GGA-PBEsol run on MnCoSn₂ intermetallic (No. 225), (110) slab, 6.7 Å slab (remark: not the ground state) finished: vacuum work function = 4.3 eV
GGA-PBE run on tantalum trialuminide, (100) thin film, approximately 8 Å thick, with Ni on the outermost Al sites finished: vacuum work function = 4.4 eV
AM05 run on WMo2Si6, (001) film, about 10 Å thick ({100} on the underlying tetragonal axes), with Ta for the outermost Mo finished: vacuum work function = 4.6 eV
DFT-LDA run on PtNiSi (F-43m), (110) surface, 5.8 Å film finished: vacuum work function = 5.0 eV
r²SCAN run on NiCu intermetallic (No. 12), (110) slab, 9.5 Å slab (remark: doubtful) finished: vacuum work function = 4.3 eV
vdW-DF-cx run on strontium, (101̄0) thin film, slab thickness of about 11 Å finished: vacuum work function = 2.7 eV
LAK run on graphite (carbon) (No. 194), 2D sheet, layer number N = 1 (remark: doubtful) finished: vacuum work function = 4.2 eV; vs observed: C (graphene, P63/mmc): work function 4.6 eV (monolayer)
GGA-PBE run on ruthenium palladium silicide RuPdSi₄ (No. 166), (112̄0) slab, 6.1 Å slab finished: vacuum work function = 4.6 eV
DFT-LDA run on barium nickel sulfide BaNiS₂ (No. 129), (001) slab, 8.8 Å slab finished: vacuum work function = 4.1 eV
DFT-LDA run on rutile iridium dioxide, (001) slab, 4.7 Å slab finished: vacuum work function = 4.6 eV
GGA-PBE run on dichromium carbide (No. 164), (101̄0) slab, 4.9 Å slab (remark: doubtful) finished: vacuum work function = 3.4 eV
PBE+D3(BJ) run on YCI (C2/m), sheet, 2 layers finished: vacuum work function = 4.4 eV
GGA-PBEsol run on CoFe intermetallic (No. 65), (100) slab, 8.3 Å slab finished: vacuum work function = 4.2 eV
GGA-PBE run on AuSbTe₂ (No. 160), (112̄0) slab, 8.3 Å slab finished: vacuum work function = 4.7 eV
GGA-PBEsol run on yttrium scandium nitride YScN₂, (100) thin film, t_film ≈ 8 Å, surface ∥ parent {110}_cubic, outermost Y → In finished: vacuum work function = 4.3 eV
GGA-PBEsol run on hexagonal chromium disilicide, (0001) slab, 10.5 Å slab finished: vacuum work function = 4.3 eV; vs observed: CrSi2 (P6222): work function 3.9 eV (approximate mid-value of reported values)
DFT-LDA run on hafnium tantalum telluride HfTaTe₄ (No. 10), 2D sheet, 2 ML finished: vacuum work function = 4.8 eV
PBE+D3(BJ) run on Pt₂S₂SeTe (No. 156), 2D sheet, 3 ML (remark: doubtful) finished: vacuum work function = 5.8 eV
GGA-PBE run on Mn (Fm-3m), (001) surface, 14.0 Å film (remark: doubtful) finished: vacuum work function = 4.7 eV; vs observed: Mn (I-43m): work function 3.9 eV
GGA-PBE run on titanium aluminide (No. 47), (110) slab, 9.5 Å slab finished: vacuum work function = 4.3 eV
r²SCAN run on tungsten molybdenum nitride WMoN₂ (No. 156), (112̄0) slab, 8.7 Å slab finished: vacuum work function = 4.1 eV
GGA-PBE run on Cu₂Al₃ intermetallic (No. 164), (101̄0) slab, 10.8 Å slab finished: vacuum work function = 4.6 eV
WC run on lead tin telluride PbSnTe₂ (No. 166), (112̄0) slab, 6.8 Å slab finished: vacuum work function = 4.3 eV
GGA-PBE run on PbSn4Se5 (I4/mmm), (100) surface, 6.5 Å film finished: vacuum work function = 4.3 eV
DFT-LDA run on rubidium graphite (No. 191), (101̄0) slab, 12.9 Å slab finished: vacuum work function = 3.3 eV
GGA-PBE run on titanium monocarbide, (001) thin film, approximately 9 Å thick, with Mo on the outermost Ti sites finished: vacuum work function = 3.9 eV
GGA-PBE run on CoZn (P6/mmm), (10-10) surface, 15.5 Å film finished: vacuum work function = 4.5 eV
GGA-PBEsol run on hafnium tantalum carbide HfTaC₂ (No. 123), (110) slab, 6.8 Å slab finished: vacuum work function = 3.4 eV
GGA-PBE run on Hf3NbN4 (C2/m), (100) surface, 15.5 Å film finished: vacuum work function = 4.1 eV
DFT-LDA run on Ag3Sn (Pmmn), (100) surface, 7.1 Å film finished: vacuum work function = 4.8 eV
GGA-PBE run on RuCo5 (P2/m), (001) surface, 6.2 Å film finished: vacuum work function = 5.0 eV
GGA-PBEsol run on corundum V2O3 (R-3c), (0001) surface, 9.5 Å film finished: vacuum work function = 3.3 eV; vs observed: V2O3 (R-3c): work function 4.9 eV (average for clean surface)